Computed values

Crystal, Symmetry, Case, Theory, Remark, Result, expt.
Ni₂Si, I4/mmm, "(310) surface plane, spin-paired calculation", DFT-r2SCAN, -, γ_surf 1.73 J/m^2, -
Zr2TaSi2, P4/mbm, -, DFT-r2SCAN, -, calculated band gap Eg 0.00 eV, -
double perovskite Ba₂NiMoO₆, -, -, r²SCAN+U, -, ρ 6.64 g/cm^3; E_compound − E_competing phases -23 meV per atom, -
ScAlCO, P6₃mc, "temperature: 300, bands: hse06, carriers: electrons, doping: 19", perturbation theory (r²SCAN), -, electronic relative permittivity εel provided to AMSET 7.0, -
Ca₂Rh₃Ge, R3̄m, -, linear response in PBEsol, -, electron-phonon coupling constant 0.36, -
SrCeO₃, Pnma, -, BSE on r²SCAN, -, X-ray linear dichroism (XLD) at the oxygen K edge 1.12 Mb; energy of the first O K-edge peak below the conduction band minimum (BSE) 1.0 eV, -
Cu₄HfSe₄, P4̄3m, "temperature: 600, bands: hse06, carriers: electrons, doping: 19", "strained cells' levels (r²SCAN, without spin-orbit coupling)", -, CBM deformation potential E_def 4.6 eV, -
Ti₂MnBe, Fm3̄m, -, DFT-r2SCAN, -, bulk modulus B 163 GPa, -
KAuSe, Cmcm, -, r²SCAN+rVV10, -, shear modulus μ 9 GPa; Young's modulus of elasticity 24 GPa, -
Bi₂NiMnO₆, P2₁/c, (111̄) surface plane, r²SCAN+rVV10, may be polar, γ_surf 1.22 J/m^2, -
BiSb₃Te₆, R3m, "temperature: 300, bands: hse06, doping: 19", "Boltzmann transport at a constant relaxation time (r²SCAN's bands fitted to HSE06's, with spin-orbit coupling)", -, "thermopower at room temperature for 10¹⁹ cm⁻³ hole doping within the constant scattering time approximation 229 μV K⁻¹; m*_cond (10¹⁹ holes/cm³, 300 K) 0.10 mₑ; Fermi surface complexity factor at a hole concentration of 10¹⁹ cm⁻³ and 300 K 13.6; maximum p-type power factor at room temperature (τ = 10 fs) 19.6 μW/(cm K²); peak thermoelectric power factor (PF) for holes along the most favourable axis at room temperature with a constant relaxation time of 10 fs 23.4 μW/(cm K²); peak σS² along the most favourable axis relative to σS² along the least favourable axis at equal p-type doping (300 K) 1.9", -
Bi₃SbS₆, P2₁/m, (103̄) surface plane, r²SCAN+rVV10, -, γ_surf 0.32 J/m^2, -
PbFCl-type NdOCl, -, -, DFT-HSE06, -, heat of formation -3.21 eV atom⁻¹, formation enthalpy -241.7 kcal/mol (298 K)
Ag3PS4, Pmn21, -, DD-r²SCANH with spin-orbit coupling, -, calculated band gap Eg 2.55 eV, "optical gap 2.43 eV (at room temperature, by diffuse reflectance)"
K₂SeO₄, P2₁/c, -, DFT-HSE06, -, calculated minimum direct energy gap 3.78 eV, -
TiVO₃, R3̄, -, DFT-r2SCAN, -, heat of formation -2.99 eV atom⁻¹, -